First-principles data

orthorhombic Ti2Br5Cl (Amm2, orthorhombic); r2SCAN+D3(BJ); volume: 27.5 Å³ per atom
trigonal Ge3S5Te (P3m1, trigonal); r2SCAN+D3(BJ); volume: 20.8 Å³ per atom
tetragonal TaAg2LiSe4 (P-42m, tetragonal); r²SCAN; volume: 30.1 Å³ per atom
L12 TaIr3 (Pm-3m); HSE; volume: 14.7 Å³ per atom [experiment: volume = 14.70 Å³/atom (diffraction)]